DFT results

According to DFT-r2SCAN, HfO<sub>2</sub> (P4<sub>2</sub>/nmc) has a calculated smallest direct gap of 5.221 eV. In the lab, HfO2 (monoclinic, P21/c) shows a smallest direct gap of 5.61 eV (powder, 300 K, diffuse reflectance). At the BLYP+D3 level, CsCuCl<sub>3</sub> (C222<sub>1</sub>) (biaxially strained by +1% in the (001) plane) shows a calculated smallest direct gap of 0.309 eV. When CsCuCl3 (hexagonal, P6122) is measured, the optical gap is 2.2 eV (film, 298 K, direct, UV-Vis Tauc plot).